DFT results

Task: estimate the r2SCAN+rVV10 result for Ta2CS2 [R3m].
Answer: mass per unit volume 8.83 g/cm3, cohesive energy of the solid 6.94 eV per atom and N(E_F) 0.25 per eV per atom

Q: What does r2SCAN give for PrCoGe [P4/nmm]?
A: The cell volume per atom is 20.4 Å³ per atom.
Experiment gives it a volume of 19.67 Å³/atom (diffraction).

Task: estimate the r2SCAN+rVV10 result for NaCaAs [Pnma].
Answer: mass per unit volume 3.17 g/cm3, energy relative to competing phases -29 meV/atom and cohesive energy of the solid 3.17 eV per atom

Task: estimate the VASP (PBE) result for Cu on the Pd(100) seed (−2% strain, 0.001 ML/s deposition at 290 K).
Answer: intralayer diffusion barrier 0.631 eV, migration barrier over a descending step 0.490 eV, log10 of the number of islands per cm² 12.78, bare seed fraction at 1 ML 1.25 % and share of atoms swapped into the seed layer 0.0 %

Task: estimate the r2SCAN+rVV10 result for the (100) surface of CuAlTe2 [I-42d].
Answer: surface energy γ 0.62 J/m^2

Task: estimate the r2SCAN result for Y6Pd7 [R-3].
Answer: cell volume per atom 21.7 Å³ per atom

Q: What does our DFT code (PBEsol) give for MgO: MgO with 1 C, 2 O, 1 Ti and 1 H added, and 1 Mg removed, in charge state +1, structure 2b8b43?
A: The energy referenced to the starting point is -8.49 eV.

Q: What does vdW-DF3-opt2 give for GeO [P21/c]?
A: The calculated direct band gap is 1.80 eV.

Task: estimate the r2SCAN+rVV10 result for Lu3InSe6 [R-3].
Answer: cell volume per atom 26.4 Å³ per atom

Q: What does r2SCAN give for AcPdGe [P63/mmc]?
A: The ΔE_f is -0.97 eV per atom.

Task: estimate the the study of a defect (r2SCAN+rVV10, against HSE06's band edges) result for H_i in cotunnite-type PbBr2 [Pnma].
Answer: defect formation energy (DFE) with E_F at the center of the band gap, under defect-favoring growth conditions 1.65 eV

Task: estimate the DFT code (r2SCAN) result for 900 °C-grown Si_(1−x)Ge_x:B (x = 5%, B concentration 10^20.41 cm⁻³) (remark: an upper limit).
Answer: decimal logarithm of the compensation charge density in cm⁻³ 12